DFT (r2SCAN) run on table salt in Cmmm finished: mean atomic volume = 38.2 Å^3/atom [observed: NaCl (Fm-3m): volume 22.42 Å³/atom (295 K, diffraction)]
r2SCAN+rVV10 run on antimony tritelluride in I-43d finished: mean atomic volume = 40.7 Å^3/atom [observed: Sb2Te3 (R-3m): volume 31.24 Å³/atom (diffraction)]
DFT (r2SCAN) run on SnFe3 in Pm-3m finished: E_form = 0.09 eV per atom
hybrid DFT (HSE06) run on PtAg2Br4 in Cmce finished: theoretical direct gap E_g^dir = 2.53 eV
HSE06+D3 run on LaHBr2 in P63/mmc finished: theoretical VBM–CBM gap = 4.85 eV
DFT (r2SCAN) run on Cu5Na4O10 in C2/m finished: mean atomic volume = 12.0 Å^3/atom
DFT (PBE) run on Pb4Pt in P4/nbm finished: calculated density = 11.94 g/cm^3, energy relative to competing phases = -23 meV per atom, cohesive energy = 3.58 eV per atom, DOS at the Fermi level = 0.55 per eV per atom
r2SCAN+D4 run on GaGeBr5 in P-1 finished: E_latt = 193.2 kJ/mol
DFT (r2SCAN) run on AlSbSiO6 in P312 finished: mean atomic volume = 9.1 Å^3/atom
r2SCAN+rVV10 run on FeTlTe2 in C2/m finished: E_form = -0.19 eV per atom
r2SCAN+rVV10 run on Pb2SiO3Cl2 in I4/m finished: calculated density = 6.20 g/cm^3, energy relative to competing phases = 22 meV per atom, cohesive energy = 4.81 eV per atom
DFT (PBE) run on Nb3B4 in Immm finished: shear modulus = 205 GPa, E = 492 GPa
DFT (PBE) run on TaHfLuO6 in Pc finished: theoretical VBM–CBM gap = 3.88 eV
DFT (r2SCAN) run on MnLa2Si2H2 in Cmcm finished: max. atomic moment = 3.65 μ_B, magnetization = 0.00 T, spin polarization ratio at the Fermi energy (absolute value) = 0.0 %, E(lowest non-FM order) − E(FM) = -256 meV per magnetic atom
DFT (r2SCAN) run on ordered K0.5Na0.5NbO3 in Pm finished: calculated density = 4.49 g/cm^3, energy relative to competing phases = 12 meV per atom, cohesive energy = 5.93 eV per atom [observed: K0.5Na0.5NbO3 (alloy, Amm2): density 4.46 g/cm³ (ceramic, hot pressed, 98.9% dense)]
a Pourbaix diagram (r2SCAN+rVV10, with tabulated energies of ions and oxides) run on InBiSe3 in Cmc21 finished: maximum percentage of non-O, non-H atoms lost to dissolution or gas evolution at pH 7 from −0.7 to 0.7 V = 60 %, volume ratio of oxygen-containing solid products to the parent phase at its least stable potential between −0.7 and 0.7 V at pH 7 = 0.8, maximum Pourbaix decomposition energy at pH 7 from −0.7 to 0.7 V = 0.67 eV per atom